DFT results

Within DFT (PBEsol), cubic Sr<sub>2</sub>UCdO<sub>6</sub> [Fm-3m] is found to have a formation energy of -2.63 eV per atom.
BaMnAl6 [P4/mmm] was studied in DFT (PBEsol), where its net magnetic moment equals 0.34 μB per atom.
monoclinic NbZrCoSi<sub>2</sub> [C2/m] was studied in DFT (r2SCAN), where its mean distance from the Nb site to its 10 nearest neighbours equals 2.741 Å.
Within DFT (r2SCAN), tetragonal Ag<sub>2</sub>InSbSe<sub>4</sub> [I-4m2] (-0.5% biaxial strain in the (001) plane) is found to have a strain normal to the (001) plane of 0.462 %.
cubic TiMnPtAl [F-43m] was studied in TASK, where its mean electron effective mass equals 0.89 electron masses.
PtPd4Ag3Au [Imm2] was studied in DFT (r2SCAN), where its lattice constant a equals 3.935 Å, its lattice constant b equals 8.534 Å, its lattice constant c equals 8.556 Å, its density equals 13.19 g/cm³, its mean distance to the nearest neighbour equals 2.800 Å and its shortest distance from Ag to its first shell of neighbours equals 2.803 Å.
Within PET-OMAD-S (machine-learned potential), rhombohedral CuCN<sub>2</sub> (copper(II) cyanamide) [R-3m] is found to have a formation energy of 0.32 eV per atom.
Within HSEsol, rhombohedral MgVBr<sub>6</sub> [R-3] (-3% biaxial strain in the (0001) plane) (remark: doubtful: the run may have ended in a false, metastable or unconverged electronic or spin state) is found to have a largest spin moment on one atom of 1.625 μB.
trigonal BSe (boron monoselenide) [P-3m1] was studied in revM11, where its calculated band gap equals 7.40 eV.
TaWCo6 [Pmm2] was studied in MS-PBEl, where its density of states within about 0.2 eV of the Fermi level equals 0.593 states/eV per atom, its spin polarisation near the Fermi level equals -2.20 % and its largest spin moment on one atom equals 1.081 μB.
Within DFT (r2SCAN), monoclinic BaTi<sub>2</sub>AlO<sub>6</sub> [Cm] (+2% uniaxial strain along [001]) is found to have a longest distance from Ba to its first shell of neighbours of 2.637 Å and a mean transverse strain of -0.545 %.
Within PBEsol+DMFT, tetragonal SrMnInP [P4/nmm] is found to have a calculated band gap of 0.00 eV.
tetragonal Ti<sub>2</sub>Rh<sub>4</sub>Ni<sub>2</sub>B [I4/mmm] was studied in DFT-LDA, where its density of states within about 0.2 eV of the Fermi level equals 0.653 states/eV per atom.
SnHg3Se4 [I-42m] was studied in DFT (PBEsol) (remark: doubtful: the gap is so narrow that the bands may be crossed or inverted), where its calculated band gap equals 0.02 eV.
Within AM05, Ti2Nb3Ru5 [P4/mmm] (+4.5% shear strain between [001] and [110]) is found to have a density of states within about 0.2 eV of the Fermi level of 0.923 states/eV per atom.
Within hybrid DFT (HSE06), tetragonal TiNb<sub>4</sub>C<sub>4</sub> [I4/m] (+2% uniaxial strain along [110], other dimensions held) is found to have a calculated band gap of 0.00 eV.
Within DFT-LDA, tetragonal Zr<sub>3</sub>Rh<sub>2</sub>Cu [P4/mmm] is found to have a calculated band gap of 0.00 eV.
In experiments on unstrained Sb4Te3 (R-3m), a = 4.275, c = 83.564 Å (293 K, diffraction). Within r2SCAN+D3(BJ), rhombohedral Sb<sub>4</sub>Te<sub>3</sub> [R-3m] (-2.25% biaxial strain in the (0001) plane) is found to have a lattice constant a of 4.203 Å, a lattice constant c of 86.74 Å, a density of 6.530 g/cm³, a mean distance to the nearest neighbour of 2.977 Å, a shortest distance from Te to its first shell of neighbours of 2.976 Å and a longest distance from Te to its first shell of neighbours of 3.151 Å.
Within DFT (PBEsol), rhombohedral CrV<sub>2</sub>MoO<sub>6</sub> [R3] (-2.4% biaxial strain in the (0001) plane, other dimensions held) is found to have a mean distance to the nearest neighbour of 1.919 Å, a shortest distance from Cr to its first shell of neighbours of 1.901 Å and a longest distance from Cr to its first shell of neighbours of 1.964 Å.
monoclinic AuBiTe [C2/c] (+0.8% biaxial strain in the (001) plane) was studied in DFT (PBEsol) (remark: doubtful: it relaxed to a cell whose proportions differ from the given one's by over 8%), where its volume equals 27.4 Å³ per atom.
triclinic Co<sub>2</sub>PdSe<sub>4</sub> [P-1] (P-1 order) was studied in hybrid DFT (HSE06), where its calculated band gap equals 0.00 eV.
Within TASK, orthorhombic MgScNO [Pbcm] (remark: doubtful) is found to have a hole mass (harmonic mean over directions) of 0.513 m_e.
tetragonal KNaPo [P4/nmm] was studied in WC, where its onset of strong absorption (10 per μm) equals 2.437 eV, its reflectance at 589 nm equals 21.75 %, its refractive index at 589 nm equals 2.702, its extinction coefficient at 589 nm equals 0.329, its refractive index at 193 nm equals 0.789 and its extinction coefficient at 193 nm equals 1.469.
hexagonal Zr<sub>3</sub>InN<sub>2</sub> [P6<sub>3</sub>/mmc] (at 16 GPa) was studied in DFT (PBEsol), where its density of states within about 0.4 eV of the Fermi level equals 0.463 states/eV per atom.
Within DFT (PBEsol), tetragonal Ba<sub>2</sub>Pd<sub>4</sub>Zn<sub>3</sub>Ga [P-4m2] is found to have a density of states within about 0.2 eV of the Fermi level of 0.497 states/eV per atom.
Within DFT (r2SCAN), rocksalt yttrium monoselenide (+1.6% uniaxial strain along [001]) is found to have a density of states within about 0.2 eV of the Fermi level of 0.497 states/eV per atom, a mean Fermi velocity of 8.376 10⁵ m/s, an energy relative to the unstrained cell of 3.463 meV/atom and a uniaxial stress, positive in tension of 2.856 GPa.
rhombohedral Cu<sub>3</sub>VSe<sub>2</sub>Te<sub>2</sub> [R3m] was studied in DFT-LDA (remark: doubtful: it includes the strain energy of another functional's geometry), where its energy relative to the Cmm2 order equals 3.767 meV/atom.
Within WC, tetragonal Pb<sub>2</sub>SnZnTe<sub>4</sub> [P4/mmm] is found to have a density of states within about 0.2 eV of the Fermi level of 0.242 states/eV per atom.
Nb3MnFe2 [P4/mmm] was studied in optB88-vdW (remark: doubtful: it includes the strain energy of another functional's geometry), where its formation energy equals -0.08 eV per atom.
Within SevenNet-l3i5 (machine-learned potential), hexagonal Y<sub>3</sub>Co<sub>2</sub>In<sub>3</sub> [P-62m] (remark: without LO-TO splitting) is found to have a highest zone-center phonon frequency of 157 cm⁻¹.
Within DFT (PBEsol), Na3PSe4 [Pmn21] is found to have a hole mass (harmonic mean over directions) of 1.867 m_e.
Within DFT (r2SCAN), trigonal Sc<sub>3</sub>Ni<sub>2</sub>Cu [P-3m1] (-0.8% biaxial strain in the (0001) plane) is found to have a lattice constant a of 4.454 Å, a lattice constant c of 11.09 Å, a density of 5.505 g/cm³, a mean distance to the nearest neighbour of 2.724 Å, a shortest distance from Cu to its first shell of neighbours of 2.729 Å and a longest distance from Cu to its first shell of neighbours of 2.810 Å.